[SevenNet-l3i5 (machine-learned potential)] antiperovskite Sr3SnO (space group Pm-3m) (remark: without LO-TO splitting): top zone-centre optical mode = 220 cm⁻¹
[PET-MAD-S 1.6 (machine-learned potential)] BaZnOS (space group P3m1) (remark: without LO-TO splitting): top zone-centre optical mode = 543 cm⁻¹
[PBEsol] CsNS3 (space group No. 160), in the unit cell of FrNS3 (remark: without LO-TO splitting): top zone-centre optical mode = 808 cm⁻¹
[PBEsol] Hf2TiN (space group No. 194) (remark: without LO-TO splitting): top zone-centre optical mode = 505 cm⁻¹
[SevenNet-l3i5 (machine-learned potential)] Sc3Ni2Zn (space group P4/mmm) (remark: without LO-TO splitting): top zone-centre optical mode = 258 cm⁻¹
[PET-OMat-S (machine-learned potential)] Cd2TlPN4 (space group Pmn21) (remark: without LO-TO splitting): top zone-centre optical mode = 834 cm⁻¹
[HSE06+D3(BJ)] PtSeTe (space group No. 164) (remark: without LO-TO splitting): top zone-centre optical mode = 225 cm⁻¹
[GFN1-xTB (tight binding)] Ti (space group P6/mmm), +1.5% uniaxial strain along [0001] (remark: without LO-TO splitting): top zone-centre optical mode = 284 cm⁻¹
[r²SCAN+D3(BJ)] 4Hb-tantalum disulfide (space group No. 194), -1.5% isotropic strain within the (11-20) plane (remark: without LO-TO splitting): top zone-centre optical mode = 404 cm⁻¹; vs experiment: unstrained TaS2 (2H, P63/mmc): highest zone-centre phonon 404 cm⁻¹ (single crystal, 300 K, Raman spectroscopy)
[r²SCAN] Pb3CdTe4 (space group Pmmm), -1% biaxial strain in the (001) plane (remark: without LO-TO splitting): top zone-centre optical mode = 115 cm⁻¹
[SevenNet-l3i5 (machine-learned potential)] Hf3Nb5Ru4 (space group No. 139), uniaxial [001] strain of +2% (remark: without LO-TO splitting): top zone-centre optical mode = 166 cm⁻¹
[r²SCAN] Mg6GeO8 (space group No. 225), -3% isotropic strain within the (001) plane (remark: without LO-TO splitting): top zone-centre optical mode = 648 cm⁻¹
[PBEsol] Sr2CdPSb (space group No. 36), in the unit cell of Sr2CdAsSb (remark: without LO-TO splitting): top zone-centre optical mode = 225 cm⁻¹
[r²SCAN+D3(BJ)] Ti3Se4Te2 (space group No. 156), in the unit cell of Hf3Se4Te2 (remark: without LO-TO splitting): top zone-centre optical mode = 276 cm⁻¹
[MACE-MPA-0 (machine-learned potential)] LiScPb2O6 (space group No. 146) (remark: without LO-TO splitting): top zone-centre optical mode = 599 cm⁻¹
[HSE06] YRhCuZn (space group No. 216) (remark: without LO-TO splitting): top zone-centre optical mode = 190 cm⁻¹
[HSE06] Y2Ru3Pt (space group No. 166) (remark: without LO-TO splitting): top zone-centre optical mode = 249 cm⁻¹
[SevenNet-0 (machine-learned potential)] TiNbSi3C5 (space group No. 156) (remark: without LO-TO splitting): top zone-centre optical mode = 802 cm⁻¹
[PBEsol] RuAgZnSn (space group No. 216) (remark: doubtful: differences from other cells or methods may come from unequal k-meshes, smearings or other settings; without LO-TO splitting): top zone-centre optical mode = 172 cm⁻¹
[HSE12s] CuSn2GaO4 (space group C2/m), +3% uniaxial strain along [001], other dimensions held (remark: without LO-TO splitting): top zone-centre optical mode = 646 cm⁻¹
[PBEsol] Au5Cu4 (space group No. 139) (remark: without LO-TO splitting): top zone-centre optical mode = 181 cm⁻¹
[r²SCAN] SrMgO4 (space group No. 5) (remark: without LO-TO splitting): top zone-centre optical mode = 875 cm⁻¹
[r²SCAN] CsRb2MgBr5 (space group Immm), -1.5% biaxial strain in the (100) plane (remark: without LO-TO splitting): top zone-centre optical mode = 222 cm⁻¹
[PBEsol] SnSbO2I (space group No. 107) (remark: without LO-TO splitting): top zone-centre optical mode = 387 cm⁻¹
[HSE06] CdPdAu6 (space group No. 139) (remark: without LO-TO splitting): top zone-centre optical mode = 152 cm⁻¹
[PBEsol] Cs4AuCuAs2 (space group No. 12) (remark: without LO-TO splitting): top zone-centre optical mode = 267 cm⁻¹
[MACE-MPA-0 (machine-learned potential)] Ti6InSi (space group No. 187) (remark: without LO-TO splitting): top zone-centre optical mode = 234 cm⁻¹
[HSE06] Rb4ZnSb2 (space group No. 166) (remark: without LO-TO splitting): top zone-centre optical mode = 275 cm⁻¹
[PET-OMAD-S (machine-learned potential)] CdAgBi (space group No. 186) (remark: without LO-TO splitting): top zone-centre optical mode = 128 cm⁻¹
[HSE06] MgPtSi (space group No. 216) (remark: without LO-TO splitting): top zone-centre optical mode = 307 cm⁻¹
[HSE06+D3] C3IN (space group No. 11) (remark: without LO-TO splitting): top zone-centre optical mode = 2377 cm⁻¹
[r²SCAN] CuTi2As3 (space group No. 115) (remark: without LO-TO splitting): top zone-centre optical mode = 288 cm⁻¹